| formula | space group | case | theory | remark | low-frequency dielectric constant | measured |
|---|---|---|---|---|---|---|
| Cu2ThK2S4 | #12 | - | r2SCAN meta-GGA | doubtful | 11 | - |
| InLi2RbBr6 | #148 | - | DFT (PBEsol) | - | 7 | - |
| Zn2SrCs2Se3S | #8 | - | DFT (PBEsol) | - | 10 | - |
| ordered Mg0.25Zn0.75Se | #215 | - | DFT (PBEsol) | - | 9 | - |
| ZrLi2KCsSe4 | #3 | -2% axial strain in the [100] direction | DFT (PBEsol) | - | 11 | - |
| LiInSe2 (LISe) | #122 | at the lattice parameters of LiGaSe2 | DFT (PBEsol) | - | 9 | unstrained LiInSe2 (orthorhombic, Pna21): static permittivity = 8.5 |
| ordered Cd0.4Zn0.6S0.6Se0.4 | #44 | - | DFT (PBEsol) | doubtful | 10 | - |
| B7As2Sb5 | #160 | - | DFT (PBEsol) | doubtful | 12 | - |
| cubic double perovskite barium zinc tungstate | - | - | DFT (PBEsol) | doubtful: two programs disagree under PBEsol | 33 | static permittivity = 28.1 (ceramic, at 8 GHz, sintered at 1340 C) |
| Ba3CaTa2O9 (barium calcium tantalate) | #164 | - | r2SCAN+D3(BJ) | - | 42 | static permittivity = 30 (perovskite, ceramic, at 7 GHz) |
| Y2S3 (yttrium sesquisulfide) | #148 | at the lattice parameters of Sc2S3 | DFT (PBEsol) | - | 16 | - |
| ScNbO4 (scandium niobate) | #88 | - | r2SCAN meta-GGA | - | 33 | - |
| Rb2ScInBr6 | R-3 | - | r2SCAN meta-GGA | - | 13 | - |
| V2MgS6 | #12 | (001) in-plane biaxial strain of +3%, no out-of-plane cell relaxation | r2SCAN meta-GGA | doubtful | 21 | - |
| rutile GeO2 | P42/mnm | +2% uniaxial strain along [110], other dimensions held | DFT (PBEsol) | - | 15 | unstrained GeO2 (P42/mnm): static permittivity = 14.5 (single crystal, in the basal plane, infrared reflectance) |
| MgZnAl4O8 | R3m | - | DFT (PBEsol) | - | 9 | - |
| AlNaCs2H6 | #225 | - | r2SCAN meta-GGA | - | 9 | - |
| baddeleyite-type NbNO | P21/c | +1.5% biaxial strain in the (010) plane | r2SCAN meta-GGA | - | 30 | - |
| Cs2AgAs | Cmcm | +1.5% biaxial strain in the (001) plane | r2SCAN meta-GGA | - | 12 | - |
| Li2RaSiS4 | I-42m | - | DFT (PBEsol) | - | 9 | - |
| ScBaGeF | #129 | (110) plane strained biaxially by +2% | r2SCAN meta-GGA | doubtful | 20 | - |
| ordered Cs0.5K0.5Br0.5I0.5 | #160 | - | DFT (PBEsol) | - | 6 | - |
| Rb2H2SSe | #6 | - | r2SCAN meta-GGA | - | 6 | - |
| zinc silicate-V | - | - | r2SCAN meta-GGA | - | 12 | Zn2SiO4 (willemite, R-3): static permittivity = 6.5 (ceramic, at microwave frequency) |
| ZrAl2PbO6 | #164 | - | DFT (PBEsol) | doubtful | 23 | - |
| ordered ZrSi0.5Ge0.5O4 | #119 | - | DFT (PBEsol) | - | 14 | - |
| zinc-blende ZnSe | #216 | at 1 gigapascals | DFT (PBEsol) | doubtful | 10 | ZnSe (zincblende, F-43m) at ambient pressure: static permittivity = 9.2 |
| rhombohedral tricalcium silicate | - | +0.5% axial strain in the [0001] direction | DFT (PBEsol) | - | 10 | - |
| PdF4 (palladium tetrafluoride) | #43 | (001) plane strained biaxially by +0.8% | r2SCAN meta-GGA | - | 5 | - |
| ScGaF6 | R-3 | - | r2SCAN meta-GGA | - | 7 | - |
| YLi2O6I | #148 | at 16 gigapascals | r2SCAN meta-GGA | - | 11 | - |
| Mg2PAs3 | Cmc21 | - | N12 | doubtful | 15 | - |